Compound, Space group, Case, Theory, Remark, Result, experiment
MnNa4N2S, P4/mmm, -, rSCAN, -, density of electronic states g(E) within roughly 0.2 eV on either side of the Fermi level 0.239 states/eV per atom, -
NiMoP2, P-3m1, (0001) plane strained biaxially by +0.8%, MACE-MPA-0 (machine-learned potential), -, strain energy 1.276 meV atom⁻¹; average of the two in-plane principal stresses (tension taken as positive) 1.873 GPa, -
Ta2V3CN4, P3m1, on the lattice of Ta2Nb3CN4, DFT (PBEsol), -, density of electronic states g(E) within roughly 0.2 eV on either side of the Fermi level 0.439 states/eV per atom, -
Sn3SO6, -, two-dimensional crystal, GLLB-SC, -, hole conductivity effective mass (directional harmonic mean) 1.166 m₀, -
ordered Hf0.5Zr0.25Ti0.25O2, Cm, at 4 GPa, r2SCAN meta-GGA, -, a 10.93 angstrom; unit-cell parameter b 3.931 angstrom; cell length c 7.835 angstrom; theoretical density 6.585 g cm⁻³; nearest-neighbor distance averaged over all atoms 1.994 angstrom; shortest center-to-vertex distance in the O coordination polyhedron 1.925 angstrom, -
monoclinic HfO2, P21/c, +1.5% uniaxial strain along [100], DFT (PBE), -, avg. transverse strain εT -0.396 %, -
ordered In0.75Ga0.25Bi, P-43m, -, r2SCAN+rVV10, -, calculated bandgap energy 0.00 eV, -
TiO, Fm-3m, -, DFT (PBE), -, volume 9.9 Å^3/atom, volume 9.11 Å³/atom (diffraction)
Pr3BePSe4, P-43m, at 3 GPa, DFT (PBEsol), -, total magnetic moment per atom 0.67 Bohr magnetons per atom, -
ordered MoS1.25Se0.75, P3m1, -, PBE+D3(BJ), -, volume 18.1 Å^3/atom, -
ordered VSSe0.5Te0.5, P3m1, in the unit cell of Mo2S2SeTe, r2SCAN meta-GGA, -, calculated bandgap energy 0.00 eV, -
ordered Sn1.5Ge0.5SiN4, Pm, (001) plane strained biaxially by +1.2%, DFT (PBEsol), -, a 8.332 angstrom; unit-cell parameter b 3.214 angstrom; cell length c 8.232 angstrom; theoretical density 5.194 g cm⁻³; nearest-neighbor distance averaged over all atoms 1.849 angstrom; shortest center-to-vertex distance in the Sn coordination polyhedron 1.994 angstrom, -
RuIrGeSi, Pmn21, -, vdW-DF-cx, doubtful: it includes the strain energy of another functional's geometry, ΔHf -0.39 eV atom⁻¹, -
Ta4N5, I4/m, (110) plane strained biaxially by +1%, DFT (PBEsol), -, calculated bandgap energy 0.00 eV, -
Li16Sb2N8O, R-3, -, SevenNet-0 (machine-learned potential), -, compression modulus 73 GPa, -
CsP4F13, I-4, -, DFT (PBEsol), -, "lowest Γ-point phonon frequency excluding acoustic modes (imaginary reported as negative) 31.36 cm-1; mean electronic dielectric constant ε∞ 2.124; n_avg (long-wavelength limit, mean over directions) 1.458; linear birefringence (e-ray index minus o-ray index) 0.034", -